Simulation summary

Rh3CdB (Pm-3m) by DFT (r2SCAN) → modulus of rigidity (G) 92 GPa, Young modulus 240 GPa
orthorhombic TiHfN (Cmmm) by DFT (r2SCAN) → modulus of rigidity (G) 114.1 GPa, Young modulus 289 GPa
orthorhombic ZnSr₂Li₂ (Immm) by r2SCAN+rVV10 → modulus of rigidity (G) 7 GPa, Young modulus 19 GPa
Ho2Co12Si7 (P-6) by DFT (r2SCAN) → modulus of rigidity (G) 88 GPa, Young modulus 226 GPa
orthorhombic SnMg₃Cs₂P₄ (Ibam) by DFT (r2SCAN) → modulus of rigidity (G) 18 GPa, Young modulus 45 GPa
tetragonal Al₃FeSi₂ (I4cm) by DFT (r2SCAN) → modulus of rigidity (G) 84 GPa, Young modulus 207 GPa
triclinic TiPtO₃ (P1̄) by r2SCAN+U → modulus of rigidity (G) 56 GPa, Young modulus 150 GPa
rhombohedral Zn₃CoMg₂ (R3̄m) by DFT (r2SCAN) → modulus of rigidity (G) 58 GPa, Young modulus 141 GPa
tetragonal MgCuAgSiTe₄ (I4̄) by r2SCAN+rVV10 → modulus of rigidity (G) 18 GPa, Young modulus 48 GPa
triclinic Cr₂Ag₅F₁₂ (P1̄) by DFT (r2SCAN) → modulus of rigidity (G) 8 GPa, Young modulus 23 GPa
tetragonal cadmium tetraphosphide (P4₁2₁2) by r2SCAN+rVV10 → modulus of rigidity (G) 33.4 GPa, Young modulus 86.2 GPa
Cs2Ca2Be3F12 (P213) by DFT (r2SCAN) → modulus of rigidity (G) 19 GPa, Young modulus 47 GPa
A15 Nb3Si (Pm-3n) by DFT (r2SCAN) → modulus of rigidity (G) 77 GPa, Young modulus 203 GPa
W18O49 (P2/m) by DFT (r2SCAN) → modulus of rigidity (G) 104 GPa, Young modulus 268 GPa
orthorhombic zirconium(IV) nitride by r2SCAN+rVV10 → modulus of rigidity (G) 100 GPa, Young modulus 258 GPa; vs experiment: Zr3N4 (Pnma): Young's modulus 171.5 GPa (film, mean of five paired hardness and modulus readings)
Cu2CdSiSe4 (Pmn21) by DFT (r2SCAN) → modulus of rigidity (G) 26 GPa, Young modulus 68 GPa
orthorhombic Ga₈GeO₁₄ (Pmc2₁) by DFT (r2SCAN) → modulus of rigidity (G) 54 GPa, Young modulus 139 GPa
orthorhombic AlMgSr (Imma) by DFT (r2SCAN) → modulus of rigidity (G) 27 GPa, Young modulus 66 GPa
tetragonal niobium arsenide (I4₁md) by DFT (r2SCAN) → modulus of rigidity (G) 97 GPa, Young modulus 245 GPa
tetragonal Sn₂InI₅ (I4/mcm) by r2SCAN+rVV10 → modulus of rigidity (G) 10 GPa, Young modulus 24 GPa
Bi5Se5S2 (C2/m) by r2SCAN+rVV10 → modulus of rigidity (G) 15 GPa, Young modulus 40 GPa
monoclinic Zr₆N₅ (C2/m) by DFT (r2SCAN) → modulus of rigidity (G) 124 GPa, Young modulus 315 GPa
LaCu3Cr4O12 (Im-3) by DFT (r2SCAN) → modulus of rigidity (G) 126 GPa, Young modulus 319 GPa
triclinic Ba₂CoS₃O₉ (P1̄) by r2SCAN+U → modulus of rigidity (G) 17 GPa, Young modulus 45 GPa